Computed values

- Ca2MnSbO6 (C2/m), +2.4% shear strain between [001] and [010]: r²SCAN+rVV10 (remark: not the ground state) hole effective mass (harmonic mean over directions) 1.399 m_e, maximum local spin moment 3.407 μB, strain energy 1.700 meV per atom, τ_shear 1.939 GPa
- Mg7S2Se2Te3 (No. 160), -1.5% biaxial strain in the (11-20) plane: DFT-PBEsol strain energy 2.737 meV per atom, ⟨σ_∥⟩ (tension positive) -1.013 GPa
- PdPt2Ta (No. 59): SevenNet-l3i5 (machine-learned potential) formation energy -0.68 eV atom⁻¹
- Al2Ta2Ti (No. 127), on the lattice of TiMo2Al2: DFT-r2SCAN near-Fermi-level density of states (DOS, window half-width ≈ 0.2 eV) 0.569 states/eV per atom, G_VRH 133.2 GPa, polycrystalline Young's modulus (Hill) 332.7 GPa, single-crystal elastic constant C11 385.2 GPa, single-crystal elastic constant C12 106.5 GPa, single-crystal elastic constant C13 174.8 GPa
- Cu5Mo (No. 65): DFT-PBEsol theoretical density 9.401 g cm⁻³, mean NN distance 2.491 Å, lattice parameter along the a axis 4.228 Å, cell length b 8.160 Å, length of lattice vector c 4.235 Å, average distance from the Cu site to its 12 nearest neighbors 2.628 Å
- Yb2O2S (P-3m1), at 12 GPa: DFT-HSE06 V/N 14.2 Å³ per atom
- K2NiF4-type calcium orthogermanate (No. 139), +0.5% uniaxial strain along [110]: DFT-HSE06 V/N 11.7 Å³ per atom; vs experimental value: unstrained Ca2GeO4 (Pnma): volume 14.46 Å³/atom (295 K, diffraction)
- ZnRh7 (No. 225): PET-OMat-S (machine-learned potential) V/N 14.0 Å³ per atom
- Ca4Se3 (No. 166): rev-vdW-DF2 calculated E_g 0.00 eV
- iron(III) telluride (No. 148): PBEsol+DMFT maximum long-time d-shell magnetic moment in the paramagnetic phase 1.261 μB, highest instantaneous on-site magnetic moment of the d electrons 2.051 μB, quasiparticle mass enhancement 1.999
- Bi6TeO12 (No. 148): DFT (LDA) average electron effective mass 0.94 m_e
- PbCo3 (No. 63): DFT-HSE06 (remark: doubtful) V/N 15.5 Å³ per atom